Calculated properties

## CuIr2Al4 (P4/mmm)
DFT-LDA results
remark: doubtful: it includes the strain energy of another functional's geometry
heat of formation: -0.59 eV atom⁻¹

## monoclinic CuAg3Hg2Si2Se4Te4 (C2, monoclinic)
DFT (r2SCAN) results
heat of formation: -0.22 eV atom⁻¹

## tetragonal Pt-Ni-Cu compound Pt5Ni4Cu (P4/mmm, tetragonal)
MACE-MPA-0 (machine-learned potential) results
heat of formation: -0.10 eV atom⁻¹

## monoclinic Pb3TiO5 (lead titanium oxide) (P2_1, monoclinic)
DFT (PBEsol) results
heat of formation: -1.78 eV atom⁻¹

## orthorhombic V-Rh compound V3Rh5 (Amm2, orthorhombic)
r²SCAN+rVV10 results
heat of formation: -0.40 eV atom⁻¹

## tetragonal Cs2WOBr5 (I4mm, tetragonal)
AM05 results
remark: doubtful: it includes the strain energy of another functional's geometry
heat of formation: -1.62 eV atom⁻¹

## Au7Ag3 (C2/m)
PET-OMat-S (machine-learned potential) results
heat of formation: -0.06 eV atom⁻¹

## monoclinic SnNi2SeS2 (C2/m, monoclinic)
DFT (r2SCAN) results
heat of formation: -0.38 eV atom⁻¹

## rhombohedral RhSb3S8 (R-3m, rhombohedral)
PET-OMAD-S (machine-learned potential) results
remark: doubtful: it includes the strain energy of another functional's geometry
heat of formation: -0.28 eV atom⁻¹

## monoclinic ZnCd5Se3Te3 (Pm, monoclinic)
DFT-LDA results
remark: doubtful: it includes the strain energy of another functional's geometry
heat of formation: -0.42 eV atom⁻¹

## monoclinic BiSb7S12 (Pm, monoclinic)
rev-vdW-DF2 results
heat of formation: -0.40 eV atom⁻¹

## orthorhombic Zr2PdPtGe2 (zirconium palladium platinum germanide) (Pmc2_1, orthorhombic)
DFT (PBEsol) results
heat of formation: -1.03 eV atom⁻¹

## tetragonal Ni-Pd-Au-Zn compound Ni2Pd3AuZn6 (I4mm, tetragonal)
DFT (r2SCAN) results
heat of formation: -0.41 eV atom⁻¹

## rhombohedral potassium metaniobate (R3m, rhombohedral)
DFT (r2SCAN) results
heat of formation: -2.83 eV atom⁻¹
experimental value: KNbO3 (orthorhombic perovskite, Amm2): formation enthalpy = -1336 kJ/mol (powder, 298 K, oxide melt solution calorimetry with thermochemical cycle)

## SrHN (Cmcm)
mBEEF results
heat of formation: -0.80 eV atom⁻¹

## BaSrCuGe (R3m)
hybrid DFT (HSE06) results
remark: doubtful: it includes the strain energy of another functional's geometry
heat of formation: -0.39 eV atom⁻¹

## Nb4V2Mo3 (P-3m1)
PET-OMat-S (machine-learned potential) results
heat of formation: -0.04 eV atom⁻¹

## orthorhombic Ag-Cu compound AgCu5 (Amm2, orthorhombic)
PET-OMAD-S (machine-learned potential) results
heat of formation: 0.07 eV atom⁻¹

## monoclinic In2AlSb3 (indium aluminum antimonide) (Cm, monoclinic)
DFT (PBEsol) results
heat of formation: 0.02 eV atom⁻¹

## monoclinic Cd6Te5Se (Cm, monoclinic)
PET-OMat-S (machine-learned potential) results
heat of formation: -0.48 eV atom⁻¹

## SbSeI (Pnma)
DFT-LDA results
heat of formation: -0.49 eV atom⁻¹
experimental value: formation enthalpy = -77.31 kJ/mol (powder, 298 K, electromotive force)

## Hf8Co4Sn3Sb (Cm)
PET-OMat-S (machine-learned potential) results
heat of formation: -0.40 eV atom⁻¹

## cubic Y6In2C (yttrium indium carbide) (Fm-3m, cubic)
r²SCAN+D3(BJ)-ATM+SOC results
remark: doubtful: it includes the strain energy of another functional's geometry
heat of formation: -0.58 eV atom⁻¹

## tetragonal ordered Cs0.8K0.2Au (P4/mmm, tetragonal)
PET-MAD-S 1.6+D3(BJ) (machine-learned potential) results
heat of formation: -0.30 eV atom⁻¹

## hexagonal Pd-Cu compound PdCu3 (P6_3/mmc, hexagonal)
DFT (r2SCAN) results
heat of formation: -0.09 eV atom⁻¹

## hexagonal rubidium nickel tribromide (P6_3/mmc, hexagonal)
DFT (PBEsol) results
remark: not the ground state
heat of formation: -1.05 eV atom⁻¹

## Hf2PSe (R3m)
PET-OMat-S (machine-learned potential) results
heat of formation: -1.17 eV atom⁻¹

## rhombohedral CsPbAs (cesium lead arsenide) (R3m, rhombohedral)
PET-OMAD-S+D3(BJ) (machine-learned potential) results
heat of formation: -0.34 eV atom⁻¹

## TiCu2Ge (P4/mmm)
r²SCAN+D3(BJ)-ATM+SOC results
heat of formation: -0.26 eV atom⁻¹

## monoclinic barium iridium trioxide (C2/m, monoclinic)
SevenNet-l3i5 (machine-learned potential) results
heat of formation: -1.60 eV atom⁻¹

## monoclinic Hf-Zn-Al-Ga compound HfZn3Al2Ga (C2/m, monoclinic)
r²SCAN+SOC results
heat of formation: -0.17 eV atom⁻¹

## trigonal Pt-Cu-Ga compound PtCu4Ga (P-3m1, trigonal)
DFT (PBEsol) results
heat of formation: -0.16 eV atom⁻¹